Computed values

PBEsol gives monoclinic Ge₂Sb₂SeTe₄ (Cm, #8) an E_form of -0.08 eV/atom.

PBEsol gives rhombohedral NaBiO₂ (R3̄m, #166) (remark: doubtful: it includes the strain energy of another functional's geometry) an E_form of -1.16 eV/atom.

PET-OMAD-S (machine-learned potential) predicts that orthorhombic ordered Zr₀.₅Hf₀.₅Si (Pmmn, #59) has an E_form of -0.59 eV/atom.

PBE predicts that rhombohedral PbZrO₃ (R3m, #160) has an E_form of -2.49 eV/atom.

PBE predicts that trigonal PdFe₂ (P3̄m1, #164) has an E_form of 0.09 eV/atom.

PBEsol gives tetragonal Cs₂AgInI₆ (P4/mmm, #123) an E_form of -1.03 eV/atom.

PBEsol predicts that tetragonal RbInH₄ (I4̄m2, #119) has an E_form of -0.04 eV/atom.

MACE-MPA-0 (machine-learned potential) gives cubic ordered PdIn₁.₂₅Ga₀.₇₅ (P4̄3m, #215) an E_form of -0.39 eV/atom.

SevenNet-0 (machine-learned potential) predicts that trigonal CoRhAl (P3m1, #156) has an E_form of -0.21 eV/atom.

MACE-MPA-0 (machine-learned potential) gives Cu2InAlO4 (C2/m) an E_form of -1.68 eV/atom.

PBEsol gives KCo2Hg9 (P6/mmm) (remark: doubtful: it includes the strain energy of another functional's geometry) an E_form of 0.25 eV/atom.

LDA gives trigonal MoHfC₂ (P3̄m1, #164) an E_form of -0.14 eV/atom.

PBEsol predicts that CdAl2SnO6 (P-6m2) has an E_form of -1.67 eV/atom.

LDA gives an isolated sheet of TiMoSe₄ (remark: doubtful: it includes the strain energy of another functional's geometry) an E_form of -0.76 eV/atom.

LDA gives tetragonal LaInPb (I4₁md, #109) (remark: doubtful: it includes the strain energy of another functional's geometry) an E_form of -0.35 eV/atom.

LDA predicts that rhombohedral Cd₅S₂SeTe₂ (R3m, #160) (remark: doubtful: it includes the strain energy of another functional's geometry) has an E_form of -0.45 eV/atom.

PBE predicts that GaSb (Immm) has an E_form of 0.03 eV/atom. When GaSb (F-43m) is measured, the formation enthalpy is -0.217 eV per atom.

r²SCAN predicts that tetragonal La₂Sc₂SnSi (I4mm, #107) (remark: doubtful: it includes the strain energy of another functional's geometry) has an E_form of -0.70 eV/atom.

LDA predicts that hexagonal ZnSnN₂ (P6̄m2, #187) has an E_form of 0.32 eV/atom.

rev-vdW-DF2 gives trigonal Ge₂Cr₂O₅ (P3̄m1, #164) an E_form of -1.44 eV/atom.

SCAN predicts that Mg2InAl3O8 (Cm) (remark: doubtful: it includes the strain energy of another functional's geometry) has an E_form of -2.97 eV/atom.

PET-OMAD-S (machine-learned potential) gives phenacite-type Ge₃N₄ (initial space group P63/m) an E_form of -0.20 eV/atom. Experiment gives Ge3N4 (phase not stated) a formation enthalpy of -63 kJ/mol.

r²SCAN gives tetragonal ScTaFeCo (P4mm, #99) (remark: doubtful: it includes the strain energy of another functional's geometry) an E_form of -0.17 eV/atom.

PBEsol gives IrPd3Si4 (P4mm) (remark: doubtful: it includes the strain energy of another functional's geometry) an E_form of -0.58 eV/atom.